First-principles data

Crystal	Symmetry	observed	Functional	G [GPa]	Modulus of elasticity in tension [GPa]
NbRu2Be	Fm-3m	-	r²SCAN	85	228
LiY(CO3)2	I-42d	-	r²SCAN	49	130
NbOsSi	Pnma	-	r²SCAN	115	300
Cr7Se8	C2/m	-	r²SCAN	32	84
Mg2Si	Fm-3m	shear modulus = 47.6 GPa (single crystal, isotropic average of measured single-crystal elastic constants), Young's modulus = 120 GPa (antifluorite)	r2SCAN+rVV10	51	120
Rb3Ca2F7	P42/mnm	-	r²SCAN	18	47
Cu2Au5In	P4/mmm	-	r²SCAN	15	44
NbSi	Pnma	-	r2SCAN+rVV10	104	267